* Sn3CdO4 [C2/m]: rev-vdW-DF2 length of lattice vector a 4.899 Å, cell length b 4.633 Å, c lattice constant 23.32 Å, ρ_calc 6.688 g/cm3, ⟨dNN⟩ 2.204 Å, lattice angle β of the conventional cell 92.55 degrees
* C54 TiSi2 [Fddd], -1% uniaxial strain along [001]: GGA-PBE length of lattice vector a 4.818 Å, cell length b 8.271 Å, c lattice constant 8.472 Å, ρ_calc 4.094 g/cm3, ⟨dNN⟩ 2.525 Å, shortest Ti–X distance (X in the first shell) 2.539 Å [experimental value: TiSi2 (Fddd): a = 4.8, b = 8.268, c = 8.552 Å (diffraction, on the paper's own axes); unstrained TiSi2 (Fddd): density 4.1 g/cm³]
* tetragonal Pb2SeTe [P4mm, no. 99], -1% uniaxial strain parallel to [001]: r²SCAN length of lattice vector a 4.506 Å, c lattice constant 6.391 Å, ρ_calc 7.946 g/cm3, ⟨dNN⟩ 3.030 Å, shortest Te–X distance (X in the first shell) 3.133 Å, maximum first-shell bond length around tellurium 3.258 Å
* rhombohedral Pb4S3Se [R-3m, no. 166], (0001) plane strained biaxially by -1.5%: GGA-PBEsol length of lattice vector a 4.145 Å, c lattice constant 41.89 Å, ρ_calc 8.022 g/cm3, ⟨dNN⟩ 2.952 Å, shortest Se–X distance (X in the first shell) 3.022 Å, maximum first-shell bond length around selenium 3.022 Å
* GeBiSbSe4 [I-4m2]: DFT-LDA length of lattice vector a 5.674 Å, c lattice constant 11.21 Å, ρ_calc 6.618 g/cm3, ⟨dNN⟩ 2.783 Å
* monoclinic Na2CoVF7 [C2/m, no. 12]: PBE+U length of lattice vector a 13.00 Å, cell length b 7.367 Å, c lattice constant 7.593 Å, lattice angle β of the conventional cell 125.7 degrees
* triclinic In2Ga3AsN4 [P1, no. 1], +2.4% uniaxial strain parallel to [001]: GGA-PBEsol length of lattice vector a 4.940 Å, cell length b 5.901 Å, c lattice constant 6.126 Å, ρ_calc 6.350 g/cm3, ⟨dNN⟩ 2.055 Å, shortest As–X distance (X in the first shell) 2.375 Å
* trigonal Ta2N [P-31m, no. 162]: GGA-PBEsol length of lattice vector a 5.262 Å, c lattice constant 4.913 Å, ρ_calc 15.90 g/cm3, ⟨dNN⟩ 2.137 Å [experimental value: a = 5.285, c = 4.919 Å; Ta2N (P63/mmc): density 15.6 g/cm³ (300 K, bulk material)]
* SnGe [F-43m]: GGA-PBE length of lattice vector a 6.216 Å, ρ_calc 5.290 g/cm3, ⟨dNN⟩ 2.692 Å, shortest Ge–X distance (X in the first shell) 2.692 Å, maximum first-shell bond length around germanium 2.692 Å
* monoclinic Sb4Se3Te3 [C2/m, no. 12], under 6 GPa: PBE+D3(BJ) length of lattice vector a 19.03 Å, cell length b 4.030 Å, c lattice constant 6.869 Å, ρ_calc 7.022 g/cm3, ⟨dNN⟩ 2.835 Å, shortest Te–X distance (X in the first shell) 2.904 Å
* tetragonal Sr3HfTi2O9 [P4/mmm, no. 123]: r²SCAN length of lattice vector a 3.994 Å, c lattice constant 11.89 Å, ρ_calc 5.961 g/cm3, ⟨dNN⟩ 2.128 Å, shortest O–X distance (X in the first shell) 1.924 Å, maximum first-shell bond length around oxygen 2.081 Å
* trigonal PdAu6BiIn2 [P3m1, no. 156]: GGA-PBE (remark: doubtful: the k-mesh, or the interpolation on it, may be too coarse) length of lattice vector a 4.602 Å, c lattice constant 11.99 Å
* tetragonal Pb2ZrTiO6 [P4mm, no. 99], (001) plane strained biaxially by +1%: DFT-LDA length of lattice vector a 4.006 Å, c lattice constant 8.189 Å, ρ_calc 8.205 g/cm3, ⟨dNN⟩ 2.066 Å, shortest Zr–X distance (X in the first shell) 1.977 Å, maximum first-shell bond length around zirconium 2.046 Å
* monoclinic Tl2Y2S3O [Pm, no. 6], (001) plane strained biaxially by +2%: GGA-PBEsol length of lattice vector a 6.762 Å, cell length b 3.880 Å, c lattice constant 7.719 Å, ρ_calc 6.004 g/cm3, ⟨dNN⟩ 2.614 Å, shortest Y–X distance (X in the first shell) 2.180 Å
* orthorhombic La2Fe3C6 [Cmmm, no. 65]: GGA-PBE length of lattice vector a 7.727 Å, cell length b 8.892 Å, c lattice constant 3.465 Å
* trigonal PtSi5C5Sn [P3m1, no. 156], +2.4% uniaxial strain parallel to [1-100]: GGA-PBEsol length of lattice vector a 3.215 Å, c lattice constant 16.98 Å, ρ_calc 5.704 g/cm3, ⟨dNN⟩ 1.934 Å, shortest C–X distance (X in the first shell) 1.843 Å, maximum first-shell bond length around carbon 2.172 Å